BaNb₂O₆ (barium metaniobate) [Pbam, orthorhombic]; SevenNet-0 (machine-learned potential); modulus of rigidity (Hill average) 48.03 GPa; Young's modulus (Voigt–Reuss–Hill average) 124.6 GPa; νH 0.297; speed of sound (longitudinal, polycrystalline) 5.605 km s⁻¹; S-wave velocity of the polycrystalline material 3.010 km s⁻¹; θD from elastic constants 409.5 K
Ag2Cr3TaS8 [R-3m], neutral Cr-on-Ag antisite, 28-atom cell; TASK; M_tot per cell 22.93 μ_B; maximum spin magnetic moment on a single atom 3.983 μ_B
KCd2Zn2As3 [R-3m], (11-20) surface, 8.4 Å film; PET-MAD-S 1.6 (machine-learned potential); surface energy 0.5 J m⁻²
RhZrAs [F4̄3m, cubic]; DFT (LDA) (remark: doubtful); mean clamped-ion dielectric constant 17.19; orientationally averaged refractive index in the long-wavelength limit 4.146
PtSrAs(112̄0) surface [P6̄m2, hexagonal], 10.6 Å thin film; HSEsol; calculated VBM–CBM gap 0.0 eV [experimental value: bulk PtSrAs (P63/mmc): band gap = 0 eV (a metal, no gap)]
Ga₂PSb [P3m1, trigonal], S incorporated on the Sb sublattice (site 2 of 2), 1-in-8 replacement; DFT (LDA) (remark: doubtful); energy of substitution -0.6 eV
Sn₂LaBa₃O₉ [P3̄m1, trigonal]; vdW-DF3-opt2; N(E) within ~0.4 eV of EF 0.700 states/eV per atom
chalcopyrite CuGaSe2 [I-42d], (110) surface, 4.0 Å film; HSEsol; calculated lowest direct band-gap energy E_dir 2.810 eV [experimental value: bulk CuGaSe2 (chalcopyrite, I-42d): band gap = 1.68 eV]
RuRh4Al5 [P4/mmm], (110) surface, 4.2 Å film; DFT-PBEsol; work function 4.8 eV
CrCoAs₂(100) surface [Pmn2₁, orthorhombic], 5.2 Å thin film; r2SCAN+rVV10; magnetization M 1.0 μB/atom
V2Pd3 [Cmcm], (110) surface, 8.9 Å film; MS-B86bl (remark: doubtful: it includes the strain energy of another functional's geometry); surface energy 2.2 J m⁻²
Nb₃B₂(101) surface [P4/mbm, tetragonal], 8.7 Å thin film; HISS; work function 3.7 eV [experimental value: Nb3B2 (P4/mbm): work function = 3.37 eV (298 K)]
Ga2Al2PSb3 [Cm]; DFT-HSE06; minimum interatomic distance 2.389 Å
Al₃InPAs₃ [P3m1, trigonal], Se incorporated on the P sublattice (next to 3 Al and 1 In), 1-in-6 replacement; DFT-HSE06 (remark: doubtful: it includes the strain energy of another functional's geometry); energy of substitution 0.8 eV
PbZrO₄(100) surface [I4₁md, tetragonal], 10.4 Å thin film; DFT-HSE06; ionization potential 8.0 eV
BaScAgS2Se [Cmcm], (110) surface, 11.5 Å film; MS-B86bl (remark: doubtful: it includes the strain energy of another functional's geometry); surface energy 0.3 J m⁻²